{"compound": "SnGeSi4O12", "space_group": "C2", "method": "MACE-MPA-0 (machine-learned potential)", "heat of formation [eV per atom]": -2.52}
{"compound": "Bi3SbTe6", "space_group": "Pm", "system": "two-dimensional structure, 1L", "method": "LDA", "remark": "doubtful: it includes the strain energy of another functional's geometry", "heat of formation [eV per atom]": -0.12}
{"compound": "Ga3PAsSb", "space_group": "P3m1", "method": "LDA", "remark": "doubtful: it includes the strain energy of another functional's geometry", "heat of formation [eV per atom]": -0.23}
{"compound": "TiMoN2", "space_group": "P-3m1", "method": "GGA-PBEsol", "heat of formation [eV per atom]": -1.17}
{"compound": "gallium nitride", "method": "GGA-PBE", "remark": "doubtful: it includes the strain energy of another functional's geometry", "heat of formation [eV per atom]": -0.37, "experiment": "formation enthalpy -160 kJ/mol (298 K, thermochemical tables)"}
{"compound": "RuCuAl4", "space_group": "P4/mmm", "method": "GGA-PBE", "remark": "doubtful: it includes the strain energy of another functional's geometry", "heat of formation [eV per atom]": -0.25}
{"compound": "hafnium titanate", "space_group": "P-421m", "method": "LDA", "heat of formation [eV per atom]": -3.68, "experiment": "HfTiO4 (orthorhombic alpha-PbO2 type, disordered, Pbcn): formation enthalpy -2034 kJ/mol (powder, 298 K, oxide-melt solution calorimetry with tabulated oxide enthalpies)"}
{"compound": "TaWS4", "space_group": "Pmma", "system": "two-dimensional structure, 1L", "method": "PBE+D3(BJ)", "heat of formation [eV per atom]": -0.94}